Computed values

Task: estimate the r²SCAN result for B1 MgTe.
Answer: mean lattice thermal conductivity at 300 K 5.108 W/(m K) and mean lattice thermal conductivity at 300 K with a single isotope of each element 5.195 W/(m K)

Task: estimate the PET-MAD-S 1.6 (machine-learned potential) result for ordered AlAs0.5Sb0.5 (R3m) (-0.5% strain applied along the [11-20] axis).
Answer: mean lattice thermal conductivity at 300 K 37.81 W/(m K), lattice thermal conductivity across the c axis at 300 K 40.39 W/(m K), lattice thermal conductivity along the c axis at 300 K 32.65 W/(m K) and mean lattice thermal conductivity at 300 K with a single isotope of each element 38.47 W/(m K)

Q: What does PET-OMat-S+D3(BJ) (machine-learned potential) give for ordered Ga0.4Al0.6P (R3m)?
A: The mean lattice thermal conductivity at 300 K is 45.45 W/(m K), the lattice thermal conductivity across the c axis at 300 K is 54.08 W/(m K) and the mean lattice thermal conductivity at 300 K with a single isotope of each element is 46.71 W/(m K).

Q: What does PET-OMAD-S+D3(BJ) (machine-learned potential) give for NbLaO4 (I4_1/amd)?
A: The mean lattice thermal conductivity at 300 K is 2.759 W/(m K), the lattice thermal conductivity across the c axis at 300 K is 2.438 W/(m K), the lattice thermal conductivity along the c axis at 300 K is 3.402 W/(m K) and the mean lattice thermal conductivity at 300 K with a single isotope of each element is 2.761 W/(m K).

Q: What does PET-OMat-S (machine-learned potential) give for ordered Sn0.75Si0.25O2 (C2/m)?
A: The mean lattice thermal conductivity at 300 K is 14.84 W/(m K) and the mean lattice thermal conductivity at 300 K with a single isotope of each element is 15.25 W/(m K).

As measured, SiO2 (P42/mnm) has a thermal conductivity of 80 W/(m K) (single crystal, 295 K, time-domain thermoreflectance).
Task: estimate the PET-OMat-S (machine-learned potential) result for stishovite (SiO2) (P4_2/mnm).
Answer: mean lattice thermal conductivity at 300 K 65.05 W/(m K), lattice thermal conductivity across the c axis at 300 K 51.10 W/(m K), lattice thermal conductivity along the c axis at 300 K 92.95 W/(m K) and mean lattice thermal conductivity at 300 K with a single isotope of each element 66.23 W/(m K)

Q: What does PET-MAD-S 1.6 (machine-learned potential) give for ordered Mg0.75Zn0.25O (Cmmm) (under biaxial strain of +1% in the (001) plane)?
A: The mean lattice thermal conductivity at 300 K is 14.70 W/(m K) and the mean lattice thermal conductivity at 300 K with a single isotope of each element is 15.22 W/(m K).

Q: What does r²SCAN give for ZnMg6O7 (R-3m) (under an applied pressure of 4 GPa)?
A: The mean lattice thermal conductivity at 300 K is 21.47 W/(m K), the lattice thermal conductivity across the c axis at 300 K is 25.64 W/(m K), the lattice thermal conductivity along the c axis at 300 K is 13.12 W/(m K) and the mean lattice thermal conductivity at 300 K with a single isotope of each element is 23.12 W/(m K).

Q: What does r²SCAN give for InPtHfLi (F-43m)?
A: The mean lattice thermal conductivity at 300 K is 10.33 W/(m K) and the mean lattice thermal conductivity at 300 K with a single isotope of each element is 10.50 W/(m K).

Q: What does PET-MAD-S 1.6+D3(BJ) (machine-learned potential) give for Li3N (Pm-3m)?
A: The mean lattice thermal conductivity at 300 K is 23.65 W/(m K) and the mean lattice thermal conductivity at 300 K with a single isotope of each element is 25.00 W/(m K).

Measurements on InP (F-43m) find a thermal conductivity of 68 W/(m K) (cubic, 300 K).
Q: What does PBEsol give for ZB InP?
A: The mean lattice thermal conductivity at 300 K is 66.66 W/(m K) and the mean lattice thermal conductivity at 300 K with a single isotope of each element is 67.39 W/(m K).

When Si (cubic, Fd-3m) at ambient pressure is measured, the thermal conductivity is 149 W/(m K) (single crystal).
Task: estimate the r²SCAN result for Si (P2_1/m) (under an applied pressure of 2 GPa) (remark: doubtful: two programs disagree under PBEsol).
Answer: mean lattice thermal conductivity at 300 K 59.60 W/(m K) and mean lattice thermal conductivity at 300 K with a single isotope of each element 61.80 W/(m K)

Task: estimate the PET-OMat-S (machine-learned potential) result for ordered Mg0.25Zn0.75O (P-4m2) (under biaxial strain of +2% in the (001) plane).
Answer: mean lattice thermal conductivity at 300 K 26.72 W/(m K), lattice thermal conductivity across the c axis at 300 K 28.05 W/(m K), lattice thermal conductivity along the c axis at 300 K 24.06 W/(m K) and mean lattice thermal conductivity at 300 K with a single isotope of each element 28.36 W/(m K)

Q: What does PET-OMat-S (machine-learned potential) give for InAgGeSe4 (I-4)?
A: The mean lattice thermal conductivity at 300 K is 1.905 W/(m K), the lattice thermal conductivity across the c axis at 300 K is 1.872 W/(m K), the lattice thermal conductivity along the c axis at 300 K is 1.970 W/(m K) and the mean lattice thermal conductivity at 300 K with a single isotope of each element is 1.916 W/(m K).

Measurements on ZnSe (F-43m) find a thermal conductivity of 0.19 W/(cm K), or 19 W/(m K) (300 K, lattice part) and a thermal conductivity of 18 W/(m K) (300 K, CVD material). Measurements on ZnSe (cubic, F-43m) find a thermal conductivity of 18 W/(m K) (single crystal).
Q: What does PBEsol give for wurtzite ZnSe?
A: The mean lattice thermal conductivity at 300 K is 16.82 W/(m K), the lattice thermal conductivity across the c axis at 300 K is 16.36 W/(m K), the lattice thermal conductivity along the c axis at 300 K is 17.75 W/(m K) and the mean lattice thermal conductivity at 300 K with a single isotope of each element is 17.57 W/(m K).

Task: estimate the PET-OMAD-S (machine-learned potential) result for ordered Hg0.25Zn0.75S (P-4m2).
Answer: mean lattice thermal conductivity at 300 K 3.911 W/(m K), lattice thermal conductivity across the c axis at 300 K 4.902 W/(m K), lattice thermal conductivity along the c axis at 300 K 1.930 W/(m K) and mean lattice thermal conductivity at 300 K with a single isotope of each element 4.058 W/(m K)

When BAs (F-43m) is measured, the thermal conductivity is 1300 W/(m K) (zincblende, single crystal, 298 K, nearly defect-free).
Q: What does PBEsol give for cubic BAs?
A: The mean lattice thermal conductivity at 300 K is 1263 W/(m K) and the mean lattice thermal conductivity at 300 K with a single isotope of each element is 1459 W/(m K).

As measured, CdSe (hexagonal, P63mc) has a thermal conductivity of 0.09 W/(cm K), or 9 W/(m K).
Q: What does PET-OMat-S (machine-learned potential) give for zinc-blende CdSe (F-43m)?
A: The mean lattice thermal conductivity at 300 K is 10.20 W/(m K) and the mean lattice thermal conductivity at 300 K with a single isotope of each element is 10.50 W/(m K).

Task: estimate the rev-vdW-DF2 result for BTeF (P3m1) (remark: doubtful: two programs disagree under rev-vdW-DF2).
Answer: mean lattice thermal conductivity at 300 K 9.848 W/(m K), lattice thermal conductivity across the c axis at 300 K 14.08 W/(m K), lattice thermal conductivity along the c axis at 300 K 1.380 W/(m K) and mean lattice thermal conductivity at 300 K with a single isotope of each element 10.16 W/(m K)

Experimentally, unstrained ZnCO3 (R-3c) has a thermal conductivity of 3.43 W/(m K) (polycrystal, 97% dense, 308 K, steady state). Experimentally, unstrained ZnCO3 (smithsonite, R-3c) has a thermal conductivity of 2.56 W/(m K) (298 K).
Q: What does PET-MAD-S 1.6 (machine-learned potential) give for smithsonite (ZnCO3) (R-3c) (-2% biaxial strain in the (11-20) plane)?
A: The mean lattice thermal conductivity at 300 K is 5.738 W/(m K), the lattice thermal conductivity across the c axis at 300 K is 5.610 W/(m K), the lattice thermal conductivity along the c axis at 300 K is 5.994 W/(m K) and the mean lattice thermal conductivity at 300 K with a single isotope of each element is 5.829 W/(m K).

Q: What does rev-vdW-DF2 give for ZrSnS4 (P-3m1) (1 + 1 superlattice)?
A: The mean lattice thermal conductivity at 300 K is 9.818 W/(m K), the lattice thermal conductivity across the c axis at 300 K is 13.77 W/(m K) and the mean lattice thermal conductivity at 300 K with a single isotope of each element is 10.02 W/(m K).

Q: What does PET-OMAD-S (machine-learned potential) give for AlB3N4 (P-43m) (+3% strain applied along the [111] axis)?
A: The mean lattice thermal conductivity at 300 K is 101.9 W/(m K), the lattice thermal conductivity across the c axis at 300 K is 108.6 W/(m K), the lattice thermal conductivity along the c axis at 300 K is 88.60 W/(m K) and the mean lattice thermal conductivity at 300 K with a single isotope of each element is 106.7 W/(m K).

Q: What does PBEsol give for ordered Cd0.5Hg0.5S (P3m1) (3/3 superlattice)?
A: The mean lattice thermal conductivity at 300 K is 2.163 W/(m K), the lattice thermal conductivity across the c axis at 300 K is 2.541 W/(m K) and the mean lattice thermal conductivity at 300 K with a single isotope of each element is 2.207 W/(m K).

Measurements on CdTe (F-43m) at ambient pressure find a thermal conductivity of 7.5 W/(m K) (300 K), a thermal conductivity of 6.28 W/(m K) (lattice part) and a thermal conductivity of 6.3 W/(m K).
Task: estimate the PBEsol result for hexagonal CdTe (under an applied pressure of 4 GPa) (remark: doubtful: two programs disagree under PBEsol).
Answer: mean lattice thermal conductivity at 300 K 1.559 W/(m K), lattice thermal conductivity across the c axis at 300 K 1.457 W/(m K), lattice thermal conductivity along the c axis at 300 K 1.763 W/(m K) and mean lattice thermal conductivity at 300 K with a single isotope of each element 1.567 W/(m K)